Simulation summary

| Formula | Space group | Case | Theory | Remark | Result | observed |
|---|---|---|---|---|---|---|
| rock-salt BaSe | - | - | DFT-LDA | - | hole effective mass (harmonic mean over directions) 0.447 m₀ | - |
| ordered Mg0.5Zn0.5SnO3 | Pm | m/n superlattice, m = 1, n = 1 | rigid-ion Morse (force field) | doubtful: it relaxed to a cell whose proportions differ from the given one's by over 8% | incompressibility 133 GPa | - |
| KLaSb | Imm2 | - | MACE-MPA-0 (machine-learned potential) | - | volume per atom 35.5 Å^3/atom | - |
| As2SSeI2 | Pmn21 | - | optB88-vdW | - | computed E_gap 1.08 eV | - |
| rock-salt HfN | - | - | GGA-PBE | - | near-Fermi-level density of states (DOS, window half-width ≈ 0.4 eV) 0.307 states/eV per atom; polycrystalline shear modulus in the Voigt-Reuss-Hill approximation 154.8 GPa; Hill-averaged Young's modulus 388.6 GPa; stiffness matrix element C11 576.4 GPa; stiffness matrix element C12 108.9 GPa; stiffness matrix element C44 116.7 GPa | shear modulus 141 GPa (isotropic average), Young's modulus 420 GPa (ceramic, 298 K, stoichiometric, porosity unknown), C11 679 GPa (295 K, neutron scattering), C12 119 GPa (rock salt), C44 150 GPa (295 K, neutron scattering) |
| ordered Mg0.25Zn0.25Cd0.5O | Pm | m/n superlattice, m = 2, n = 2 | MACE-MPA-0 (machine-learned potential) | - | polycrystalline shear modulus in the Voigt-Reuss-Hill approximation 27.17 GPa; Hill-averaged Young's modulus 74.73 GPa; isotropic Poisson ratio (VRH) 0.375; isotropic aggregate VP 5.007 km s⁻¹; polycrystalline transverse sound velocity 2.238 km s⁻¹; θD from elastic constants 308.4 K | - |
| TiCrN2 | P4/mmm | - | DFT-LDA | - | near-Fermi-level density of states (DOS, window half-width ≈ 0.4 eV) 0.470 states/eV per atom; DOS spin polarization near EF 17.34 %; largest on-site spin moment 2.533 μ_B | - |
| ordered Hf0.5Zr0.5NbS4 | P2/m | - | PBE+D3(BJ) | - | avg. distance from Nb to its 6 NNs 2.480 Å | - |
| SiGeN2O | Cm | m/n superlattice, m = 2, n = 2 | PBE+D3(BJ) | - | electron effective mass m* 0.45 m₀ | - |
| SnC | P63mc | - | WC | - | computed E_gap 1.11 eV | - |
| LaThZn4 | Pmma | m/n superlattice, m = 2, n = 2 | GGA-PBEsol | - | formation energy per atom -0.29 eV atom⁻¹ | - |
| Fe2CoNiB4 | Pmm2 | m/n superlattice, m = 1, n = 1 | PW91 | doubtful: it includes the strain energy of another functional's geometry | formation energy per atom -0.32 eV atom⁻¹ | - |
| ordered PtGe0.5Si0.5 | Pmn21 | - | DFT-LDA | doubtful: it includes the strain energy of another functional's geometry | formation energy per atom -0.62 eV atom⁻¹ | - |
| AlBNAs | P3m1 | - | MACE-MPA-0 (machine-learned potential) | - | formation energy per atom -0.59 eV atom⁻¹ | - |
| Pd2PbGe | Pmn21 | - | LAK | - | near-Fermi-level density of states (DOS, window half-width ≈ 0.4 eV) 0.317 states/eV per atom | - |
| CuAgPdSn | Pm | m/n superlattice, m = 1, n = 1 | PET-OMat-S (machine-learned potential) | - | volume per atom 16.7 Å^3/atom | - |
| Hf2TiSnC2O2 | Pm | m/n superlattice, m = 1, n = 1 | GGA-PBEsol | - | volume per atom 14.6 Å^3/atom | - |
| TiCl4 | P2/c | - | DFT-LDA | - | formation energy per atom -1.83 eV atom⁻¹ | - |
| ordered Sn0.5Ge0.5Se0.5Te0.25S0.25 | Pm | m/n superlattice, m = 1, n = 1 | HSE06@PBE | - | computed E_gap 1.16 eV | - |
| Hf2Mo2CN3 | P3m1 | - | MACE-MPA-0 (machine-learned potential) | - | polycrystalline shear modulus in the Voigt-Reuss-Hill approximation 111.4 GPa; Hill-averaged Young's modulus 292.8 GPa; stiffness matrix element C11 405.1 GPa; stiffness matrix element C12 174.0 GPa; stiffness matrix element C13 169.8 GPa; stiffness matrix element C33 550.9 GPa | - |
| InAlAs2 | P3m1 | - | PBEsol0 | - | computed E_gap 1.75 eV | - |
| CoI2 | - | two-dimensional crystal, bilayer, 180° twist, I on top of I | rev-vdW-DF2 | - | workfunction 4.79 eV | - |
| PtTe | - | sheet, two layers, parallel, Te over Te | WC | - | near-Fermi-level density of states (DOS, window half-width ≈ 0.2 eV) 0.550 states/eV per atom | - |
| InTe | - | sheet, two layers, parallel, Te over In | DFT-LDA | - | bilayer binding energy 0.165 J/m^2 | - |